compound; symmetry; case; functional; remark; result; observed
BaRh2F12; P-1; 2D sheet, 1-layer slab; HSE06+D3(BJ); -; highest spin magnetic moment among all atomic sites 1.138 μB; -
NaTl2CrCl6(10-10) slab; P-3m1; slab thickness = 17.9 Å; HSE12s; -; highest spin magnetic moment among all atomic sites 2.911 μB; -
Na2MnTeO6; R3; -; r2SCAN+rVV10; -; highest spin magnetic moment among all atomic sites 2.640 μB; -
La2BiFeO6; R3; -; DFT-PBEsol; doubtful: two programs disagree under PBEsol; highest spin magnetic moment among all atomic sites 3.893 μB; -
HfCo6Ga5(010) slab; Cmmm; slab thickness = 12.2 Å; DFT-HSE06; -; highest spin magnetic moment among all atomic sites 1.829 μB; -
Ta2VO6(100) slab; P42/mnm; slab thickness = 4.8 Å; DFT-PBEsol; not the ground state; highest spin magnetic moment among all atomic sites 1.957 μB; -
rocksaline MgMoN2; -; La incorporated on the Mo sublattice, substituted fraction x = 1/8; r2SCAN-L; -; highest spin magnetic moment among all atomic sites 0.177 μB; -
Ca2FeIrO6; C2/m; -; HISS; not the ground state; highest spin magnetic moment among all atomic sites 4.200 μB; -
Ca2MnI6; P-31m; -; DFT (LDA); -; highest spin magnetic moment among all atomic sites 4.287 μB; -
alpha-SnO; P4/nmm; Ti substituting for Sn, 1 in 16; DFT-HSE06; -; highest spin magnetic moment among all atomic sites 0.468 μB; -
MnZn3Te4; P-42m; -; DFT-PBEsol; -; highest spin magnetic moment among all atomic sites 4.200 μB; -
EuH2(001) slab; Pnma; slab thickness = 10.4 Å; PBEsol+SOC; -; "highest spin magnetic moment among all atomic sites 6.580 μB; magnitude of the largest atomic orbital magnetic moment 0.272 μB"; -
Rh5PtNi2; I4/mmm; -; DFT-HSE06; -; highest spin magnetic moment among all atomic sites 1.306 μB; -
Li8TeSe3O16; P2; neutral Li vacancy (site 5 of 5), 28-atom cell; WC; doubtful: the cell, or its vacuum, may be too small for this result; highest spin magnetic moment among all atomic sites 0.300 μB; -
SrCuNiF6(100) slab; C2; slab thickness = 10.8 Å; HISS; -; highest spin magnetic moment among all atomic sites 1.808 μB; -
BaMnP2S8(10-10) slab; P-3; slab thickness = 10.0 Å; r2SCAN+rVV10; -; highest spin magnetic moment among all atomic sites 3.497 μB; -
FeCo3Al2; P4/mmm; Ni substituting for Co (8-fold site), 1 in 12; DFT-HSE06; -; highest spin magnetic moment among all atomic sites 3.235 μB; -
Co3TeO6; R3; -; DFT-HSE06; not the ground state; highest spin magnetic moment among all atomic sites 2.675 μB; ordered moment = 2.87 μB (for Co, 1.5 K, neutron powder diffraction)
Ba2LaRuO6; R-3; -; mTASK; -; highest spin magnetic moment among all atomic sites 2.260 μB; Ba2LaRuO6 (P-1): ordered moment = 1.96 μB (powder, for Ru, neutron diffraction)
MnSnS4; P2/m; 2D sheet, 2 ML; DFT-HSE06; -; highest spin magnetic moment among all atomic sites 3.573 μB; -
pyrochlore Nd2Sn2O7; -; -; HLE16; -; highest spin magnetic moment among all atomic sites 3.205 μB; ordered moment = 1.71 μB (for Nd, on a powder)
K3GeSe3; C2/m; Ga incorporated on the Ge sublattice, substituted fraction x = 1/4; r2SCAN50; -; highest spin magnetic moment among all atomic sites 0.160 μB; -
Ca3CrN3(001) slab; Cmcm; slab thickness = 5.0 Å; DFT-HSE06; -; highest spin magnetic moment among all atomic sites 0.110 μB; -
PuIr2; Fd-3m; Ta substituting for Pu, 1 in 8; DFT-PBEsol; -; highest spin magnetic moment among all atomic sites 4.731 μB; -